First-principles data

In2Os2O7 (space group Fd-3m) was studied in r²SCAN, where its crystallographic density D_x equals 9.402 g/cm³, its average nearest-neighbour interatomic distance equals 2.048 angstrom, its cell parameter a equals 10.07 angstrom and its mean bond length between the In site and its 2 nearest neighbours equals 2.180 angstrom.
Within LDA, sodium tantalate (space group P4/mbm) (at 8 GPa) is found to have a crystallographic density D_x of 7.619 g/cm³, an average nearest-neighbour interatomic distance of 2.033 angstrom and a minimum Ta–neighbor distance d_min of 1.946 angstrom. When NaTaO3 (Pnma) at ambient pressure is measured, the density is 7.127 g/cm³ (single crystal).
rock-salt lead telluride (+1% uniaxial strain along [001]) was studied in PBE, where its crystallographic density D_x equals 7.775 g/cm³, its average nearest-neighbour interatomic distance equals 3.283 angstrom, its minimum first-shell coordination distance d_min of Te equals 3.283 angstrom, its longest Te bond length in the first coordination shell equals 3.317 angstrom and its mean transverse strain ε_trans equals -0.053 %. In experiments on unstrained PbTe (altaite, Fm-3m), the density is 8.16 g/cm³ (293 K).
GaSbTe3 (space group R3m) was studied in PBE+D3(BJ), where its crystallographic density D_x equals 6.672 g/cm³, its average nearest-neighbour interatomic distance equals 2.901 angstrom, its cell parameter a equals 4.125 angstrom, its c lattice constant equals 29.10 angstrom and its mean bond length between the Ga site and its 6 nearest neighbours equals 2.884 angstrom.
LaGe2TaO6 (space group P4/mmm) was studied in PBEsol, where its crystallographic density D_x equals 6.099 g/cm³, its average nearest-neighbour interatomic distance equals 2.212 angstrom, its cell parameter a equals 4.235 angstrom, its c lattice constant equals 8.519 angstrom and its mean bond length between the La site and its 6 nearest neighbours equals 2.194 angstrom.
Sn3In (space group Pm-3m) was studied in PBEsol, where its crystallographic density D_x equals 7.433 g/cm³, its average nearest-neighbour interatomic distance equals 3.338 angstrom, its cell parameter a equals 4.721 angstrom and its mean bond length between the Sn site and its 12 nearest neighbours equals 3.338 angstrom.
Within r²SCAN, Li2Cu2SeTe (space group P4mm) is found to have a crystallographic density D_x of 5.508 g/cm³, an average nearest-neighbour interatomic distance of 2.616 angstrom, a cell parameter a of 4.023 angstrom, a c lattice constant of 6.475 angstrom and a mean bond length between the Li site and its 9 nearest neighbours of 2.883 angstrom.
Within PBE, Li2TaNbO6 (space group Pmm2) is found to have a crystallographic density D_x of 4.999 g/cm³, an average nearest-neighbour interatomic distance of 1.939 angstrom, a cell parameter a of 3.941 angstrom, a length of lattice vector b of 7.883 angstrom, a c lattice constant of 4.103 angstrom and a mean bond length between the Li site and its 12 nearest neighbours of 2.708 angstrom.
Within PBE+D3(BJ), Ca3AsPO7 (space group I4mm) is found to have a crystallographic density D_x of 3.913 g/cm³, an average nearest-neighbour interatomic distance of 1.980 angstrom, a cell parameter a of 3.861 angstrom, a c lattice constant of 19.25 angstrom and a mean bond length between the P site and its 6 nearest neighbours of 1.841 angstrom.
Within PBE+D3(BJ), PbZrO2Br2 (space group P4mm) is found to have a crystallographic density D_x of 6.629 g/cm³, an average nearest-neighbour interatomic distance of 2.505 angstrom, a cell parameter a of 3.761 angstrom, a c lattice constant of 8.681 angstrom and a mean bond length between the Pb site and its 4 nearest neighbours of 2.538 angstrom.
Within PBE, GeBi2STe3 (space group Imm2) is found to have a crystallographic density D_x of 6.460 g/cm³, an average nearest-neighbour interatomic distance of 2.784 angstrom, a cell parameter a of 6.038 angstrom, a length of lattice vector b of 6.188 angstrom, a c lattice constant of 12.46 angstrom and an average distance from the Bi site to the atoms in its nearest-neighbour shell of 3.067 angstrom.
Within rev-vdW-DF2, NbReS4 (space group P-6m2) is found to have a crystallographic density D_x of 6.141 g/cm³, an average nearest-neighbour interatomic distance of 2.435 angstrom, a cell parameter a of 3.283 angstrom, a c lattice constant of 11.80 angstrom and a mean bond length between the Nb site and its 6 nearest neighbours of 2.467 angstrom.
TiNi2Ag (space group Fm-3m) was studied in PBEsol, where its crystallographic density D_x equals 8.695 g/cm³, its average nearest-neighbour interatomic distance equals 2.568 angstrom, its cell parameter a equals 5.931 angstrom and its mean bond length between the Ag site and its 8 nearest neighbours equals 2.568 angstrom.
Within PBEsol, V2NbCN2 (space group Immm) is found to have a crystallographic density D_x of 6.968 g/cm³, an average nearest-neighbour interatomic distance of 2.068 angstrom, a cell parameter a of 2.958 angstrom, a length of lattice vector b of 4.242 angstrom, a c lattice constant of 8.920 angstrom and a mean bond length between the V site and its 6 nearest neighbours of 2.086 angstrom.
Within PBE, lutetium monotelluride (space group P6_3/mmc) is found to have a crystallographic density D_x of 9.070 g/cm³, an average nearest-neighbour interatomic distance of 3.041 angstrom, a cell parameter a of 4.071 angstrom, a c lattice constant of 7.718 angstrom and a mean bond length between the Lu site and its 6 nearest neighbours of 3.041 angstrom.
HfZrTi2Se8 (space group Pmm2) was studied in PBEsol, where its crystallographic density D_x equals 5.890 g/cm³, its average nearest-neighbour interatomic distance equals 2.540 angstrom, its cell parameter a equals 5.172 angstrom, its length of lattice vector b equals 5.174 angstrom, its c lattice constant equals 10.51 angstrom and its mean bond length between the Se site and its 3 nearest neighbours equals 2.583 angstrom.
Within PBE, Pb2HfTiO6 (space group Amm2) is found to have a crystallographic density D_x of 8.736 g/cm³, an average nearest-neighbour interatomic distance of 2.046 angstrom, a cell parameter a of 4.057 angstrom and a c lattice constant of 8.566 angstrom.
Within r²SCAN, Sc3InN4 (space group C2/c) is found to have a crystallographic density D_x of 5.388 g/cm³, an average nearest-neighbour interatomic distance of 2.232 angstrom, a cell parameter a of 11.12 angstrom, a length of lattice vector b of 6.440 angstrom, a c lattice constant of 5.580 angstrom and an angle between the a and c axes of the conventional cell of 109.4 °.
NiIr2 (space group Immm) was studied in r²SCAN, where its crystallographic density D_x equals 18.71 g/cm³, its average nearest-neighbour interatomic distance equals 2.609 angstrom, its cell parameter a equals 2.708 angstrom, its length of lattice vector b equals 3.693 angstrom, its c lattice constant equals 7.865 angstrom and its mean bond length between the Ir site and its 12 nearest neighbours equals 2.648 angstrom.
Within PBEsol, MgCrSi (space group C2) is found to have a crystallographic density D_x of 3.738 g/cm³, an average nearest-neighbour interatomic distance of 2.495 angstrom, a cell parameter a of 4.716 angstrom, a length of lattice vector b of 9.513 angstrom, a c lattice constant of 6.322 angstrom and an angle between the a and c axes of the conventional cell of 101.1 °.
Within PBEsol, RuRh (space group Pm-3m) is found to have a crystallographic density D_x of 12.24 g/cm³, an average nearest-neighbour interatomic distance of 2.619 angstrom, a cell parameter a of 3.024 angstrom and a minimum Rh–neighbor distance d_min of 2.619 angstrom.
Within PBEsol, Na2BiNbO6 (space group R3) is found to have a crystallographic density D_x of 5.904 g/cm³, an average nearest-neighbour interatomic distance of 2.057 angstrom, a cell parameter a of 5.588 angstrom and a mean bond length between the Bi site and its 6 nearest neighbours of 2.101 angstrom.
CaTi2O4-type magnesium aluminate was studied in PBEsol, where its crystallographic density D_x equals 3.938 g/cm³, its average nearest-neighbour interatomic distance equals 1.904 angstrom, its cell parameter a equals 2.782 angstrom, its length of lattice vector b equals 9.192 angstrom, its c lattice constant equals 9.382 angstrom and its minimum Al–neighbor distance d_min equals 1.839 angstrom. When it is measured, a = 2.798, b = 9.253, c = 9.446 Å (single crystal, single-crystal X-ray diffraction, on the paper's own axes). When MgAl2O4 (spinel, Fd-3m) is measured, the density is 3.55 g/cm³ (specific gravity of mineral).
Within r²SCAN+rVV10, PdAs6H12O4 (space group C2/m) is found to have a crystallographic density D_x of 3.280 g/cm³, an average nearest-neighbour interatomic distance of 1.442 angstrom, a length of lattice vector b of 7.682 angstrom, a c lattice constant of 6.171 angstrom and an average distance from the As site to the atoms in its nearest-neighbour shell of 1.908 angstrom.
Ba2PSbO6 (space group Fm-3m) was studied in PBEsol, where its crystallographic density D_x equals 6.633 g/cm³, its average nearest-neighbour interatomic distance equals 2.032 angstrom, its cell parameter a equals 8.063 angstrom and its mean bond length between the P site and its 6 nearest neighbours equals 1.760 angstrom.
Within rVV10, GeMo3C3Sn (space group P3m1) is found to have a crystallographic density D_x of 6.312 g/cm³, an average nearest-neighbour interatomic distance of 2.239 angstrom, a cell parameter a of 3.503 angstrom, a c lattice constant of 12.76 angstrom and an average distance from the Mo site to the atoms in its nearest-neighbour shell of 2.050 angstrom.
Within r²SCAN, wurtzite lanthanum nitride (space group P6_3mc) is found to have a crystallographic density D_x of 5.793 g/cm³, an average nearest-neighbour interatomic distance of 2.445 angstrom, a cell parameter a of 4.157 angstrom, a c lattice constant of 5.858 angstrom and a mean bond length between the La site and its 4 nearest neighbours of 2.449 angstrom. As measured, LaN (Fm-3m) has a density of 6.73 g/cm³.
Within PBEsol, Pd3AgCoIn (space group P3m1) is found to have a crystallographic density D_x of 10.92 g/cm³, an average nearest-neighbour interatomic distance of 2.646 angstrom, a cell parameter a of 4.404 angstrom, a c lattice constant of 5.441 angstrom and a mean bond length between the Co site and its 14 nearest neighbours of 2.877 angstrom.
Te2MoO9 (space group Cmmm) was studied in PBE, where its crystallographic density D_x equals 4.529 g/cm³, its average nearest-neighbour interatomic distance equals 1.920 angstrom, its cell parameter a equals 7.353 angstrom, its length of lattice vector b equals 12.86 angstrom, its c lattice constant equals 3.840 angstrom and its mean bond length between the Te site and its 6 nearest neighbours equals 1.941 angstrom.
Within r²SCAN, thiospinel magnesium thiochromite is found to have a crystallographic density D_x of 3.239 g/cm³, an average nearest-neighbour interatomic distance of 2.422 angstrom, a cell parameter a of 10.17 angstrom and a mean bond length between the Mg site and its 4 nearest neighbours of 2.422 angstrom. Experimentally, it has a = 10.09 Å (powder XRD).
Within PBE, rubidium fluoride (space group P6_3/mmc) is found to have a crystallographic density D_x of 3.042 g/cm³, an average nearest-neighbour interatomic distance of 2.775 angstrom, a cell parameter a of 4.807 angstrom, a c lattice constant of 5.700 angstrom and a minimum Rb–neighbor distance d_min of 2.775 angstrom. Measurements on RbF (rock-salt, Fm-3m) find a density of 3.74 g/cm³.
Within PBEsol, VWN2 (space group P3m1) is found to have a crystallographic density D_x of 9.837 g/cm³, an average nearest-neighbour interatomic distance of 1.890 angstrom, a cell parameter a of 2.982 angstrom, a c lattice constant of 5.759 angstrom and a mean bond length between the V site and its 4 nearest neighbours of 1.868 angstrom.